When Hf on the Y site in AlGa₄Au₃Y₂ [C222, No. 21] (1/6 substitution) is calculated with PBEsol, the electronic DOS in a window of about ±0.4 eV centered on the Fermi energy is 0.358 states/eV per atom.
We ran HSE06 on a neutral Ca vacancy defect in ZnCaO₂ [Pnma, No. 62] (32-atom simulation cell) (remark: doubtful: the moment doesn't fit the electron count, so bands are partly filled on this k-mesh) and found that its computed max. energy gap near EF is 3.197 eV, its computed occupied-unoccupied gap is 0.000 eV, its net magnetic moment of the simulation cell (spin only) is 1 μB and its highest spin moment of any atom is 0.274 μB.
When Nb on the Hf site in NiHfP [Pnma, No. 62] (1/8 substitution) is calculated with HSE12, the electronic DOS in a window of about ±0.4 eV centered on the Fermi energy is 0.288 states/eV per atom.
We ran optPBE-vdW on Hf5Si4 [P41212] and found that its electronic DOS in a window of about ±0.4 eV centered on the Fermi energy is 0.514 states/eV per atom.
We ran LDA on Sc substituting for Ca in rock-salt CaO [Fm-3m] (12.5% Sc) (remark: doubtful) and found that its net magnetic moment of the simulation cell (spin only) is 0.000 μB and its highest spin moment of any atom is 0.000 μB.
We ran PBEsol on the ordered Hf₀.₅Ti₀.₅Si₀.₅Ge₀.₅ (010) surface [P2₁/m, No. 11] (film 3.7 angstroms in thickness) and found that its workfunction is 4.2 eV.
We ran HSE06 on CaKClBr₂ [Cmcm, No. 63] and found that its computed max. energy gap near EF is 5.851 eV and its computed occupied-unoccupied gap is 5.851 eV.
We ran LDA on clinopyroxene MgGeO₃ and found that its computed max. energy gap near EF is 2.640 eV and its computed occupied-unoccupied gap is 2.640 eV. In experiments on MgGeO3 (Pbca), the optical gap is 5.68 eV (polycrystal, 295 K, diffuse reflectance).
We ran r²SCAN+D4 on Cl on the S site (next to 3 Ba, 1 Ca and 2 Sr) in ordered Ba₀.₅Sr₀.₂₅Ca₀.₂₅S [P2/m, No. 10] (1/16 substitution) and found that its computed max. energy gap near EF is 2.568 eV and its computed occupied-unoccupied gap is 0.000 eV.
When Cs2K4IBr5 [Cmmm] is calculated with MS-PBEl (remark: doubtful), the hole effective mass (harmonic mean over directions) is 1.102 m₀.
We ran PBEsol on a neutral Fe vacancy defect in Al₃Fe₂Ca [Cmcm, No. 63] (supercell size: 24 atoms, reference: pure elements) and found that its defect formation energy is 1.4 eV.
When Ir₄YCa [F-43m, No. 216] is calculated with vdW-DF-cx, the electronic DOS in a window of about ±0.4 eV centered on the Fermi energy is 0.804 states/eV per atom.
When Cd on the Ir site (next to 3 Ir and 7 Si) in Ir₄Si₅ [P2₁/m, No. 11] (1/16 substitution) is calculated with r²SCAN+SOC (remark: doubtful: it includes the strain energy of another functional's geometry), the ΔE_sub is 3.8 eV.
We ran PBEsol+DMFT on the Ni₈Nb (100) surface [I4/mmm, No. 139] (film 3.7 angstroms in thickness) and found that its computed band gap Eg is 0.0 eV.
When Cd₂Zn₄Ru [I4/mmm, No. 139] is calculated with r²SCAN+SOC (remark: doubtful: it includes the strain energy of another functional's geometry), the alloy formation enthalpy from the Fm-3m parent compounds RuZn₆ and RuCd₆ is 69.83 meV per atom.
We ran BEEF-vdW on the In₃La₄ (11-20) surface [R-3, No. 148] (film 14.6 angstroms in thickness) and found that its electronic DOS in a window of about ±0.2 eV centered on the Fermi energy is 1.037 states/eV per atom.